- double perovskite Ba₂ScNbO₆: r2SCAN+rVV10 mass per unit volume 6.09 g/cm3, energy above the lowest-energy combination of other phases -93 meV atom⁻¹, E_coh 6.73 eV per atom
- α-La₂S₃: DFT (r2SCAN) ΔHf -2.51 eV per atom [experiment: formation enthalpy -1184 kJ/mol]